Calculated properties

Q: What does HSE06 give for BiCuO3 (P21/c)?
A: The calculated band gap is 1.77 eV.

Q: What does HSE06 give for tetragonal AgCsCl$_{3}$ (I4/mmm, No. 139)?
A: The calculated band gap is 0.00 eV.

Task: estimate the r2SCAN+U+rVV10 result for KCuMnCl6 (C2).
Answer: calculated band gap 0.86 eV

Task: estimate the HSE06 result for rhombohedral V$_{6}$BaS$_{8}$ (R$\bar{3}$, No. 148).
Answer: calculated band gap 0.61 eV

Q: What does r²SCAN give for SrMg4ZnIn2 (R-3m)?
A: The calculated band gap is 0.00 eV.

Q: What does HSE06 give for Cs4CuAuAs2 (C2/m)?
A: The calculated band gap is 1.50 eV.

Q: What does HSE06 give for monoclinic UNaK$_{2}$Cl$_{6}$ (P2$_{1}$/c, No. 14)?
A: The calculated band gap is 3.26 eV.

Q: What does GW (G0W0@r2SCAN) give for tetragonal Ag$_{5}$PO$_{4}$Se (P4/nmm, No. 129)?
A: The calculated band gap is 1.52 eV.

Q: What does r²SCAN give for tetragonal ZnPd$_{9}$Ni$_{2}$ (P4/mmm, No. 123)?
A: The calculated band gap is 0.00 eV.

Q: What does r2SCAN+rVV10 give for trigonal Ta$_{4}$NiS$_{8}$ (P$\bar{3}$m1, No. 164)?
A: The calculated band gap is 0.00 eV.

Q: What does HSE06 give for triclinic C$_{3}$H$_{3}$N$_{3}$S$_{3}$ (P$\bar{1}$, No. 2)?
A: The calculated band gap is 3.00 eV.

Task: estimate the HSE06 result for orthorhombic NaKSe$_{3}$ (Cmc2$_{1}$, No. 36).
Answer: calculated band gap 1.60 eV

In experiments on AgCrSe2 (ordered layered phase, R3m), the band gap is 0.5 eV (single crystal, optical conductivity from reflectivity).
Q: What does r²SCAN give for hexagonal silver chromium diselenide (AgCrSe$_{2}$) (P6$_{3}$/mmc, No. 194)?
A: The calculated band gap is 0.80 eV.

Task: estimate the HSE06 result for C11H16ClN5O2 (Cc).
Answer: calculated band gap 4.81 eV

Q: What does HSE06 give for orthorhombic PaK$_{3}$Se$_{4}$ (Cmmm, No. 65)?
A: The calculated band gap is 2.24 eV.

Q: What does r²SCAN give for La2Pt6Si (C2/m)?
A: The calculated band gap is 0.00 eV.